Compound & Symmetry & System & Theory & Remark & Result & experimental value \\
\hline
ZnAgPt$_2$ & Pmmm, orthorhombic & (100) biaxial strain, ε$_∥$ = +2%, ε$_⊥$ = 0 & DFT (PBEsol) & - & DOS near E$_F$ (about ±0.2 eV) 0.364 states/eV per atom; average v$_F$ 7.655 10⁵ m/s; E(ε) − E(0) 14.83 meV per atom; direction-averaged in-plane stress σ$_{ip}$ (positive for tension) 7.445 GPa & - \\
WSSe & P$\bar{3}$m1, trigonal & - & PBEsol+SOC & - & calculated E$_g$ (direct) 1.482 eV & WSSe (alloy, P63/mmc): optical gap 1.77 eV (1 layer, micro-photoluminescence peak) \\
InTaB$_4$ & Pmmm, orthorhombic & - & DFT (PBEsol) & - & density of states at the Fermi level 0.253 states/eV per atom & - \\
HfSe$_2$ & - & nanosheet, uniaxial strain of +0.8% in the sheet plane, transverse to the shortest primitive vector & HSE06@PBE & - & ionisation energy 5.81 eV & - \\
IrPt2PdSi4 & Pm & +1.5% uniaxial strain along [001] & DFT-LDA & - & calculated E$_{gap}$ 0.00 eV & - \\
SiGe$_5$N$_8$ & Pm, monoclinic & +1.5% uniaxial deformation along [001] & PET-OMat-S (machine-learned potential) & without LO-TO splitting & highest Γ-point phonon frequency 906 cm-1 & - \\
W$_3$NbS$_7$Se & Pm, monoclinic & (001) plane strained biaxially by -2% & PBE+D3(BJ) & doubtful: the average over energy may be far from the value at the Fermi level itself, and can even change the other way & DOS near E$_F$ (about ±0.4 eV) 0.244 states/eV per atom & - \\
GeBi2Te4 & - & sheet, +1.6% uniaxial strain in its plane, at right angles to a shortest lattice vector & DFT (PBE) & - & electron effective mass 0.11 m_e & - \\
In$_6$TeS$_2$Se$_3$ & - & nanosheet, in-plane ε$_{xx}$ = ε$_{yy}$ = +1.2% & DFT (PBE) & doubtful & ionisation energy 5.82 eV & - \\
CuNaF$_2$ & P4/mmm, tetragonal & - & SevenNet-l3i5 (machine-learned potential) & - & ΔE$_f$ -1.82 eV per atom & - \\
LaBiO3 & R3c & +2% uniaxial strain along [0001], other dimensions held & HSE06@PBE & - & calculated E$_g$ (direct) 4.378 eV & - \\
PdPtCo$_2$ & Pmmm, orthorhombic & (001) biaxial strain, ε$_∥$ = +1.5%, ε$_⊥$ = 0 & DFT-LDA & - & net magnetization 1.08 μB per atom & - \\